orthorhombic N5ScTi4(105) (Immm); r2SCAN; surface energy 1.5 J/m2
orthorhombic BCMoTa (Cmcm); r2SCAN; net moment 0.0 μB/atom
monoclinic BC2CsF8 (P21/m); r2SCAN; depth of the self-trapped hole's level 4.25 eV; hole self-trapping energy 1.668 eV
Cs2Te (Fm-3m); r2SCAN+rVV10; volume 58 Å³/atom
CaSiTeO6 (P312), ion: Mn2+; a hybrid's calculation of manganese's light (HSE06 ΔSCF on r2SCAN+U's structure, scaled to measurement); energy of Mn²⁺'s emission 2.419 eV
rock salt CaTe; r2SCAN; energy of formation -1.9 eV/atom; vs experiment: formation enthalpy = -272.1 kJ/mol
orthorhombic Au2CaSi(110) (Cmcm); r2SCAN; work function 3.4 eV
triclinic Al3N5Sr3 (P-1); HSE06; calculated least direct gap 3.60 eV
Sc2Hf2N3 (C2/m), (001) surface; r2SCAN; work function 3.1 eV
rhombohedral F2N5PS3 (R3m), hydrogen in an interstitial position; r2SCAN+rVV10, against HSE06's band edges; defect's deepest level, from the nearer band edge 1.73 eV; defect's donor level, below the conduction-band bottom 1.73 eV; defect's acceptor level, above the valence-band top 3.12 eV; formation energy of interstitial H⁺ at the valence-band top -1.43 eV
tetragonal AlCa2IO3 (P4/nmm); HSE06; calculated least direct gap 4.38 eV
FeCo4Ga (P3m1); r2SCAN; largest atomic moment 3.01 μB; magnetisation 1.67 T; size of the spin polarisation at Fermi level 58 %; lead of parallel spins over the best other order 82 meV per magnetic atom
YTiO3F (C2/m); r2SCAN; net moment 0.0 μB/atom
tetragonal CdMgP4Si2 (I-4); HSE06; calculated band gap 2.1 eV
hexagonal HfPd6Ti (P63/mmc), oxygen in an interstitial position; MS2 (remark: sensitive to the k-mesh); binding energy of one added O atom 0.83 eV
Hg2SiS4 (I-4), P on S's site; the study of a defect (r2SCAN+rVV10, along one configuration coordinate); room-temperature width of the acceptor's emission band 0.42 eV; defect's Huang-Rhys factor 21.7
monoclinic Ga4O8Ti (C2/m); HSE06; calculated least direct gap 4.27 eV; calculated band gap with spin-orbit coupling 4.26 eV
Sc5S2 (C2/c); r2SCAN; calculated band gap 0.0 eV
monoclinic B3O6Sb (C2), silicon on the boron site; the study of a defect in HSE06 (with r2SCAN+rVV10's lattice and size correction); defect's acceptor level by HSE06, above the valence-band top 4.29 eV; defect's deepest level by HSE06, from the nearer band edge 1.01 eV; dopant donor level below the conduction-band bottom, by HSE06 1.01 eV
γ-Ni31Si12, oxygen in an interstitial position; PBEsol; binding energy of one added O atom 0.09 eV; volume that one added O atom takes up 8.9 Å³; change of the cell's net moment with one O atom added 0.00 μB
monoclinic As2K3NdS8 (C2/c); r2SCAN+rVV10 (remark: 4f moments left out); net moment 0.0 μB/atom
monoclinic NbTe3 (P21/m); vdW-DF-cx; net moment 0.0 μB/atom
tetragonal Ta11V4(110) (P42/mnm); r2SCAN; surface energy 2.8 J/m2
tetragonal B2Mo3 (P4/mbm), Cu at infinite dilution; r2SCAN; heat of solution of Cu 0.35 eV; heat of solution of Cu at saturation 0.35 eV; change of volume by one atom of Cu -3.9 Å³; excess of the heat at saturation over that from the element 0.00 eV
MgIn2S4 (Fd-3m), interstitial H; the study of a defect (r2SCAN+rVV10, against HSE06's band edges); defect's formation energy in mid-gap, under the growth that favours it 1.12 eV
orthorhombic AlMn5 (Cmmm); r2SCAN; energy of the cheapest swap of two unlike atoms 0.34 eV
cubic BaZrO3 (Pm-3m), neutral O vacancy, O-rich; r2SCAN; defect formation energy 7.0 eV
orthorhombic Cu2SeSnTe2(100) (Imm2); r2SCAN+rVV10; surface energy 0.5 J/m2
cubic AgF6Ta (Fm-3m); r2SCAN+rVV10; energy of formation -2.9 eV/atom
rhombohedral GdI6Lu (R3); r2SCAN+rVV10; density 5.44 g/cm³; energy above competing phases 1 meV/atom; cohesive energy 3.77 eV/atom
triclinic La17O36RuSn6(001) (P1); r2SCAN; surface energy 0.6 J/m2
trigonal Ca2N2Zr (P-3m1); r2SCAN+rVV10; density 3.85 g/cm³; energy above competing phases 59 meV/atom; cohesive energy 5.41 eV/atom; states at Fermi level 0.34 per eV per atom